{"compound": "Au2CuSb4", "space_group": "R-3m", "method": "r2SCAN+rVV10", "ΔEf [eV/atom]": 0.06}
{"compound": "thortveitite-type Mg2As2O7", "system": "-1% [010] uniaxial strain", "method": "r2SCAN", "lattice parameter a [Å]": 6.546, "unit cell dimension b [Å]": 8.452, "lattice constant c [Å]": 4.801, "crystallographic density Dx [g/cm³]": 3.986, "average nearest-neighbor distance ⟨dNN⟩ [Å]": 1.750, "smallest first-neighbour distance of oxygen [Å]": 1.680, "measured": "Mg2As2O7 (C2/m): a = 6.567, b = 8.524, c = 4.739 Å (X-ray diffraction, on the paper's own axes); unstrained Mg2As2O7 (thortveitite type, C2/m): density = 3.982 g/cm³ (directly measured density)"}
{"compound": "NbW2CoAl2", "space_group": "Pmma", "method": "r2SCAN", "volume [A^3/atom]": 14.7}
{"compound": "FeCl2", "system": "freestanding sheet", "method": "PBEsol", "magnetic moment per atom [μB/atom]": 1.33}
{"compound": "PbCd2Se3", "space_group": "P21/m", "method": "PET-OMat-S (machine-learned potential)", "remark": "without LO-TO splitting", "maximum zone-center phonon frequency (no LO-TO splitting) [1/cm]": 196}
{"compound": "Ti9Hg3CN2", "space_group": "P-3m1", "system": "using the Ti9Zn3CN2 cell parameters", "method": "optPBE-vdW", "computed bandgap energy [eV]": 0.00}
{"compound": "CdCuZn2O4", "space_group": "P2/m", "system": "at 4 GPa", "method": "r2SCAN", "lattice parameter a [Å]": 5.323, "unit cell dimension b [Å]": 3.080, "lattice constant c [Å]": 5.343, "crystallographic density Dx [g/cm³]": 7.360, "average nearest-neighbor distance ⟨dNN⟩ [Å]": 2.044, "smallest first-neighbour distance of oxygen [Å]": 1.947}
{"compound": "Hf3Ru4Al", "space_group": "R-3m", "method": "PET-OMat-S (machine-learned potential)", "GH [GPa]": 93.40, "E_VRH [GPa]": 241.8, "second-order elastic constant C11 [GPa]": 317.1, "second-order elastic constant C12 [GPa]": 129.0, "second-order elastic constant C13 [GPa]": 141.0, "second-order elastic constant C33 [GPa]": 305.4}